Simulation summary

HSE06 predicts that KCaAt3 (space group P63/mmc) has a theoretical bandgap energy of 3.15 eV. rSCAN predicts that tetragonal YC₂ (space group I4/mmm, no. 139) has a near-Fermi-level density of states (DOS, window half-width ≈ 0.2 eV) of 0.245 states/eV per atom and an avg. Fermi velocity vF of 9.565 10⁵ m/s. r²SCAN gives AlZnAuTi (space group Pmmm, no. 47) a lowest Γ-point phonon frequency excluding acoustic modes (imaginary reported as negative) of 98.05 cm^-1. HSE06 gives Lu₂S₂Se (space group Immm, no. 71) a V/N of 26.0 Å3/atom. MACE-MPA-0 (machine-learned potential) predicts that Heusler AlPd₂Zr (space group Fm-3m, no. 225) has a V/N of 17.0 Å3/atom. r2SCAN+rVV10 predicts that Zn₂Ni₂Co₃FeN₂ (space group Fmmm, no. 69) has a net spin moment of 0.69 μB/atom. HSE06 predicts that NiSn4 (space group I4/mmm) (-1.2% biaxial strain in the (001) plane) has a near-Fermi-level density of states (DOS, window half-width ≈ 0.2 eV) of 0.382 states/eV per atom and a mean biaxial stress (tension positive) of -2.141 GPa. HSE06 gives CaHfPt2Al (space group I-4m2) (remark: doubtful: it includes the strain energy of another functional's geometry) an E_f of -1.03 eV per atom. HISS+SOC predicts that BiMg₂Li₃O₆ (space group C2/m, no. 12) has a theoretical bandgap energy of 4.96 eV. rVV10 gives MoZrSe₃Te (space group P3m1, no. 156) ((0001) in-plane biaxial strain of +1%, no out-of-plane cell relaxation) a lowest Γ-point phonon frequency excluding acoustic modes (imaginary reported as negative) of 16.80 cm^-1. HSE06 predicts that Ge₅SSeTe₃ (space group Cm, no. 8) ((001) in-plane biaxial strain of +1%) (remark: without LO-TO splitting) has a maximum zone-center phonon frequency (no LO-TO splitting) of 258 cm^-1. HISS gives cinnabar-type CdTe (space group P3121) a theoretical bandgap energy of 1.27 eV. In experiments on CdTe (F-43m), the band gap is 1.44 eV (298 K). GFN1-xTB (tight binding) gives lonsdaleite (C) (remark: without LO-TO splitting) a maximum zone-center phonon frequency (no LO-TO splitting) of 1330 cm^-1. Measurements on C (diamond, Fd-3m) find a highest zone-centre phonon of 1332.3 cm⁻¹ (triply degenerate, only first-order mode, Raman). PBEsol gives Sn₅Si₇ (space group P3m1, no. 156) a lowest Γ-point phonon frequency excluding acoustic modes (imaginary reported as negative) of 29.70 cm^-1. PBEsol predicts that In₃Ni₂ (space group P-3m1, no. 164) has a V/N of 17.3 Å3/atom. Experiment gives it a volume of 17.65 Å³/atom (diffraction). HSE06 predicts that B2 MnZn (space group Pm-3m, no. 221) (fixed TaMn cell) (remark: without LO-TO splitting) has a maximum zone-center phonon frequency (no LO-TO splitting) of 235 cm^-1. mBEEF predicts that Rb₃KSeTe (space group R3m, no. 160) has a V/N of 47.0 Å3/atom. PBEsol predicts that Li₅Mg (space group P-62m, no. 189) has a theoretical bandgap energy of 0.00 eV. MACE-MPA-0 (machine-learned potential) gives V₃WC₄ (space group Pmm2, no. 25) an E_f of -0.22 eV per atom. r²SCAN predicts that PdWSi₂ (space group P4/mmm, no. 123) has a theoretical bandgap energy of 0.00 eV. PBEsol gives GaInZr₄ (space group C2/m, no. 12) a V/N of 20.7 Å3/atom. AM05+SOC gives Fe₄TiHf (space group F-43m, no. 216) (remark: doubtful) a net spin moment of 1.06 μB/atom. HSE06 predicts that CdMgTe₂ (space group P-4m2, no. 115) has a theoretical bandgap energy of 2.30 eV. PET-OMAD-S (machine-learned potential) gives Pd7Tl (space group I4/mmm) a bulk modulus of 170 GPa. r²SCAN gives CaCdBa₂Se₄ (space group P2/m, no. 10) a hole effective mass (harmonic mean over directions) of 0.485 mₑ. r²SCAN predicts that TiAl3-type InPd₃ ((110) in-plane biaxial strain of -1%) has a strain perpendicular to the (110) plane of 1.248 %. PBEsol+DMFT predicts that AgPd₂V (space group I4/mmm, no. 139) (fixed VPd₂Cu cell) has a highest long-lived on-site d-electron moment in the paramagnetic (PM) phase of 1.496 Bohr magnetons, a largest instantaneous d-shell magnetic moment of 2.373 Bohr magnetons and a quasiparticle mass renormalization of 2.453. PBEsol gives PbTl₂ICl₃ (space group Cm, no. 8) a theoretical density of 5.388 g/cm^3, an avg. NN distance rNN of 2.959 Å, a lattice parameter a of 16.25 Å, a length of lattice vector b of 4.382 Å, a cell parameter along the c axis of 8.389 Å and a cell angle beta (conventional cell) of 118.8 deg. r²SCAN predicts that Cr₃Si (space group Pm-3n, no. 223) ((111) in-plane biaxial strain of -1%) has a lattice parameter a of 4.461 Å, a theoretical density of 6.890 g/cm^3, an avg. NN distance rNN of 2.293 Å, a min. Si–1NN distance of 2.483 Å, a largest Si–ligand distance in the first coordination shell of 2.504 Å and a strain perpendicular to the (111) plane of 0.698 %. As measured, unstrained Cr3Si (Pm-3n) has a = 4.56 Å. As measured, unstrained Cr3Si (cubic, Pm-3n) has a density of 6.45 g/cm³ (theoretical density). r2SCAN+D3(BJ) predicts that GdHBr₂ (space group P6₃/mmc, no. 194) (fixed ErHBr₂ cell) has a net spin moment of 1.75 μB/atom. mBEEF predicts that MgHfO3 (space group Cmcm) has a me* of 0.82 mₑ. MACE-MPA-0+D3(BJ) (machine-learned potential) gives Al₂CaTe₂Se₂ (space group Pnc2, no. 30) (remark: without LO-TO splitting) a maximum zone-center phonon frequency (no LO-TO splitting) of 389 cm^-1.